Computed values

compound; space group; system; theory; remark; result; experiment
Li2InGaSe4; I-4; -; DFT (LDA); doubtful: it includes the strain energy of another functional's geometry; formation energy -0.86 eV per atom; -
MnFe3Ni2Ge2; Fmmm; -; MACE-MPA-0 (machine-learned potential); -; volume 12.2 Å³ per atom; -
V4Ru6ZnIn; I4/mmm; -; DFT-r2SCAN; -; "density 9.849 g/cm³; mean distance to the nearest neighbour 2.564 Å; mean distance from Zn to its 14 nearest neighbours 2.870 Å; mean distance from In to its 14 nearest neighbours 2.874 Å"; -
AgTl2AsTe2; I-4m2; -; DFT (LDA); doubtful: it includes the strain energy of another functional's geometry; formation energy 0.03 eV per atom; -
ordered Ga0.25Al0.75Sb; P-4m2; -; DFT-PBEsol; -; "lattice constant a 4.358 Å; lattice constant c 12.28 Å; density 4.539 g/cm³; mean distance to the nearest neighbour 2.664 Å"; -
Cs3RbTeHI; I4mm; -; DFT-r2SCAN; doubtful; hole mass (harmonic mean over directions) 1.681 m_e; -
WGeSi; I4mm; -; DFT-PBEsol; -; "density of states within about 0.2 eV of the Fermi level 0.161 states/eV per atom; mean Fermi velocity 4.920 10⁵ m/s; shear modulus (Hill average) 166.8 GPa; Young's modulus (Hill average) 396.0 GPa; elastic constant C11 384.8 GPa; elastic constant C12 135.1 GPa"; -
L12 Pt3Ag; Pm-3m; -; EAM (force field); -; volume 15.1 Å³ per atom; volume = 14.83 Å³/atom (diffraction)
TCNE (C6N4); P21/c; under 1.5 GPa; rVV10; without LO-TO splitting; highest zone-center phonon 2260 cm⁻¹; -
Li2HfI6; P-31m; -; PET-OMAD-S+D3(BJ) (machine-learned potential); -; "elastic constant C44 11.11 GPa; Poisson's ratio (Hill average) 0.221"; -
MgCdSSe; P3m1; under 4 GPa; TPSSh; -; calculated band gap 2.38 eV; -
NbSiAs; P4/nmm; -2% (110) biaxial strain; DFT-HSE06; -; calculated band gap 0.00 eV; unstrained NbSiAs (PbFCl type, P4/nmm): band gap = 0 eV (a metal, no gap)